{"compound": "lanthanum ruthenium silicide (LaRu3Si2)", "space_group": "#191", "system": "-1.5% [0001] uniaxial strain", "method": "MACE-MPA-0 (machine-learned potential)", "atomic volume [Å³ per atom]": 16.9, "expt.": "unstrained LaRu3Si2 (P63/m): volume 16.55 Å³/atom (diffraction)"}
{"compound": "CrH2", "space_group": "I4/mmm", "method": "PET-OMat-S (machine-learned potential)", "atomic volume [Å³ per atom]": 5.9}
{"compound": "strontium calcium platinum oxide (SrCaPt3O8)", "space_group": "#160", "method": "PET-OMAD-S (machine-learned potential)", "atomic volume [Å³ per atom]": 13.6}
{"compound": "rutile GeO2", "method": "PBEsol+D3(BJ)", "atomic volume [Å³ per atom]": 9.4, "expt.": "volume 9.22 Å³/atom (diffraction)"}
{"compound": "calcium tin oxide (CaSnO3)", "space_group": "#148", "method": "rigid-ion Morse (force field)", "atomic volume [Å³ per atom]": 13.4, "expt.": "volume 13.29 Å³/atom (diffraction)"}
{"compound": "As1 Ga1 In7 Sb7", "space_group": "#160", "system": "+2.4% [0001] uniaxial strain", "method": "PBE", "atomic volume [Å³ per atom]": 35.4}
{"compound": "Br1 Cl5 Ru2", "space_group": "#38", "system": "+3% (001) biaxial strain", "method": "rev-vdW-DF2", "atomic volume [Å³ per atom]": 23.9}
{"compound": "Ge1 Ni2 Si1", "space_group": "#4", "method": "r2SCAN", "atomic volume [Å³ per atom]": 12.0}